Computed values

Calculations on tetragonal MgGa2S4 (magnesium thiogallate) (space group No. 82) with r2SCAN yield a refractive index for light polarized perpendicular to the c axis of 2.179 and a nc of 2.233.

Calculations on trigonal PbBAsO5 (space group No. 144) with r2SCAN yield a refractive index for light polarized perpendicular to the c axis of 1.907 and a nc of 1.956.

With r2SCAN and r2SCAN+rVV10, we obtain for orthorhombic Bi2OSF2 (space group No. 26) a refractive index for light polarized along the a axis of 2.589, a refractive index for light polarized along the b axis of 2.227 and a nc of 2.449.

With r2SCAN, we obtain for tetragonal NbOCl3 (niobium oxytrichloride) (space group No. 113) a refractive index for light polarized perpendicular to the c axis of 1.933 and a nc of 2.020.

With r2SCAN, we obtain for melilite-type Na2LiBe2F7 a refractive index for light polarized perpendicular to the c axis of 1.335 and a nc of 1.332.

With r2SCAN, we obtain for tetragonal Sr12Al14O33 (S12A7) (space group No. 82) a refractive index for light polarized perpendicular to the c axis of 1.638 and a nc of 1.650.

Calculations on ZnInGaSe4 (space group I-4) with r2SCAN and r2SCAN+rVV10 yield a refractive index for light polarized perpendicular to the c axis of 2.637 and a nc of 2.621.

With r2SCAN and r2SCAN+rVV10, we obtain for 3R-molybdenum diselenide a refractive index for light polarized perpendicular to the c axis of 4.009 and a nc of 2.621. Experimentally, MoSe2 (2H, P63/mmc) has a refractive index of 4.93 (at 590 nm, Kramers-Kronig reflectivity). Experimentally, MoSe2 (layered, uniaxial, P63/mmc) has a refractive index of 4.21 (at 1550 nm, in the basal plane, spectroscopic ellipsometry).

Calculations on MgZn3S4 (space group Pm) with r2SCAN yield a n for E ∥ (θ = 3° from z, φ = 0° from x) of 2.213, a refractive index for light polarized along the b axis of 2.225 and a n for E ∥ (θ = 87° from z, φ = 180° from x) of 2.231.

Calculations on hexagonal LiCdBO3 (lithium cadmium borate) (space group No. 174) with r2SCAN yield a refractive index for light polarized perpendicular to the c axis of 1.797 and a nc of 1.726.

With r2SCAN and r2SCAN+rVV10, we obtain for monoclinic V2MoO8 (space group No. 8) a n for E ∥ (θ = 4° from z, φ = 0° from x) of 1.983, a refractive index for light polarized along the b axis of 2.543 and a n for E ∥ (θ = 86° from z, φ = 180° from x) of 2.608.

With r2SCAN, we obtain for orthorhombic Pb4SeBr6 (space group No. 44) a refractive index for light polarized along the a axis of 2.550, a refractive index for light polarized along the b axis of 2.453 and a nc of 2.438.

With r2SCAN and r2SCAN+rVV10, we obtain for ZnInGaTe2Se2 (space group C2) a refractive index for light polarized along the b axis of 2.763, a n for E ∥ (θ = 23° from z, φ = 180° from x) of 2.795 and a n for E ∥ (θ = 67° from z, φ = 0° from x) of 2.818.

Calculations on hexagonal LiClO4·3H2O (space group No. 186) with r2SCAN and r2SCAN+rVV10 yield a refractive index for light polarized perpendicular to the c axis of 1.522 and a nc of 1.474. Experimentally, it has a refractive index of 1.482 (powder, at 589 nm, in the basal plane, grain immersion in white light) and a refractive index of 1.448 (hexagonal, single crystal, at 589 nm, along c).

Calculations on tetragonal Sr4SnS5 (space group No. 79) with r2SCAN and r2SCAN+rVV10 yield a refractive index for light polarized perpendicular to the c axis of 2.300 and a nc of 2.382.

Calculations on monoclinic Ba2TeO5 (space group No. 5) with r2SCAN yield a refractive index for light polarized along the b axis of 1.684, a n for E ∥ (θ = 24° from z, φ = 0° from x) of 1.738 and a n for E ∥ (θ = 66° from z, φ = 180° from x) of 1.755.

With r2SCAN, we obtain for Li7SbO6 (space group R3) a refractive index for light polarized perpendicular to the c axis of 1.718 and a nc of 1.746.

With r2SCAN, we obtain for ZrSe2 (space group P63mc) a refractive index for light polarized perpendicular to the c axis of 3.524 and a nc of 2.400.

Calculations on orthorhombic Hf2Sb2S7 (space group No. 44) with r2SCAN and r2SCAN+rVV10 yield a refractive index for light polarized along the a axis of 2.858, a refractive index for light polarized along the b axis of 3.326 and a nc of 2.418.

With r2SCAN, we obtain for Ag2TeSeS2 (space group Cc) a n for E ∥ (θ = 4° from z, φ = 180° from x) of 2.984, a n for E ∥ (θ = 86° from z, φ = 0° from x) of 3.191 and a refractive index for light polarized along the b axis of 3.192.

Calculations on AgSeF5 (space group Cc) with r2SCAN yield a n for E ∥ (θ = 47° from z, φ = 180° from x) of 1.532, a refractive index for light polarized along the b axis of 1.664 and a n for E ∥ (θ = 43° from z, φ = 0° from x) of 1.674.

With r2SCAN, we obtain for MgMoTeO6 (space group P21212) a refractive index for light polarized along the a axis of 2.110, a refractive index for light polarized along the b axis of 2.178 and a nc of 1.866.

With r2SCAN and r2SCAN+rVV10, we obtain for BaAu2GeS4 (space group I222) a refractive index for light polarized along the a axis of 2.642, a refractive index for light polarized along the b axis of 2.461 and a nc of 2.391.

Calculations on AgScCr2O8 (space group I-4m2) with r2SCAN yield a refractive index for light polarized perpendicular to the c axis of 2.370 and a nc of 2.471.